DFT results

When a freestanding sheet of SSc2SeTe is calculated with PBE+SOC (remark: doubtful), the conduction band minimum below the vacuum level is 4.49 eV. When the silver copper oxide AgCu3O2 (space group Cmce, orthorhombic) (-1% biaxial strain parallel to (001)) is calculated with r²SCAN, the cell parameter a is 5.725 Å, the b-axis length is 6.773 Å, the c-axis lattice parameter is 8.773 Å, the calculated density is 6.453 g/cm³, the average nearest-neighbour interatomic distance is 1.884 Å and the shortest O–X distance (X in the first shell) is 1.823 Å. When the titanium palladium platinum silicide Ti2PdPtSi4 (space group Pm, monoclinic) (fixed Ti2PdNiSi4 cell) is calculated with MS2 (remark: doubtful), the DOS within ~0.2 eV of EF is 0.216 states/eV per atom. We ran GGA-PBEsol on NbWAsP3 (space group Cm) (+1.2% biaxial strain in the (001) plane) and found that its longest As–neighbour distance in the first coordination sphere is 2.883 Å and its out-of-plane strain normal to (001) is -0.976 %. When IrPdSi2 (space group Pmn21) (+3% biaxial strain in the (001) plane) is calculated with GGA-PBEsol, the cell volume per atom is 14.8 A^3/atom. We ran GGA-PBEsol on TaNO (space group C2/m) and found that its shortest N–X distance (X in the first shell) is 1.918 Å and its longest N–neighbour distance in the first coordination sphere is 2.193 Å. When the lead calcium zirconium oxide PbCaZr2O6 (space group P4/mmm, tetragonal) is calculated with GGA-PBE, the computed minimum direct band gap is 3.395 eV. When FeHSe2 (space group P-1, triclinic) is calculated with PW91, the DOS within ~0.4 eV of EF is 0.696 states/eV per atom and the max. atomic spin moment ms is 0.627 μ_B. We ran GGA-PBE on gamma-Ni (AFM stacking of FM (001) layers) (remark: doubtful: it includes the strain energy of another functional's geometry) and found that its relative energy E_rel (FM-initialized state taken as zero) is 57.11 meV per Ni atom. We ran rigid-ion Morse (force field) on Ruddlesden-Popper Ba2O4Zr (space group I4/mmm, tetragonal) and found that its C44 is 29.64 GPa, its VRH Poisson's ratio is 0.288, its vL (polycrystal) is 5.549 km s⁻¹, its polycrystalline shear wave velocity is 3.026 km s⁻¹ and its Debye temperature ΘD from the average sound velocity is 390.5 K. We ran r²SCAN on Ga5AlN6 (space group R3) (-0.5% uniaxial strain along [0001]) and found that its cell parameter a is 5.502 Å, its c-axis lattice parameter is 15.41 Å, its calculated density is 5.668 g/cm³, its average nearest-neighbour interatomic distance is 1.921 Å, its shortest Ga–X distance (X in the first shell) is 1.940 Å and its longest Ga–neighbour distance in the first coordination sphere is 1.956 Å. When the lanthanum aluminum ruthenium oxide La2AlRuO6 (space group P4/mmm, tetragonal) is calculated with MACE-MPA-0 (machine-learned potential), the cell volume per atom is 11.9 A^3/atom. When Hf3Sn3N8 (space group R-3m) (+2% biaxial strain in the (11-20) plane) is calculated with GGA-PBEsol, the out-of-plane strain normal to (11-20) is -1.242 %. We ran GGA-PBEsol on Ag2ZnSiSe4 (space group I-4) and found that its C13 is 53.49 GPa, its C33 is 71.14 GPa, its C44 is 20.56 GPa, its VRH Poisson's ratio is 0.371, its vL (polycrystal) is 3.921 km s⁻¹ and its polycrystalline shear wave velocity is 1.777 km s⁻¹. When ordered SnS1.5Se0.5 (space group Pm, monoclinic) (+3% biaxial strain parallel to (100)) is calculated with PBE+D3(BJ), the longest Se–neighbour distance in the first coordination sphere is 2.723 Å and the out-of-plane strain normal to (100) is -3.290 %. Experiment gives WC (P-6m2) a volume of 10.38 Å³/atom (diffraction). We ran PET-MAD-S 1.6 (machine-learned potential) on the tungsten carbide WC (space group Fm-3m, cubic) and found that its cell volume per atom is 10.3 A^3/atom. When O8SiZr3 (space group Amm2, orthorhombic) (fixed Zr3TiO8 cell) is calculated with r²SCAN (remark: doubtful), the me* is 1.33 m_e. When ordered Ga0.4Al0.6P0.4As0.6 (space group Imm2, orthorhombic) ((100) biaxial strain, ε∥ = -3%, ε⊥ = 0) is calculated with revPBE, the computed bandgap energy is 1.21 eV. We ran r²SCAN on ordered NaTa0.5Nb0.5O3 (space group R3, rhombohedral) and found that its cell volume per atom is 12.8 A^3/atom. We ran MACE-MPA-0 (machine-learned potential) on BaMoP2O8 (space group C2/m) (-1% uniaxial strain along [001]) and found that its strain energy is 0.340 meV/atom and its uniaxial stress (tension positive) is -0.724 GPa. We ran GGA-PBEsol on ordered CuIn0.5Al1.5 (space group Fmm2, orthorhombic) and found that its longest In–neighbour distance in the first coordination sphere is 3.358 Å. We ran GGA-PBE on ordered Ba0.5Ca0.5NbO3 (space group Amm2, orthorhombic) (fixed BaCaTi2O6 cell) and found that its computed bandgap energy is 0.00 eV. We ran GGA-PBEsol on the niobium vanadium nitride Nb3V2N5 (space group R-3m, rhombohedral) and found that its formation enthalpy is -1.18 eV/atom. When the tantalum tungsten nitride TaWN (space group P3m1, trigonal) (fixed TaWC cell) is calculated with GGA-PBE, the computed bandgap energy is 0.00 eV.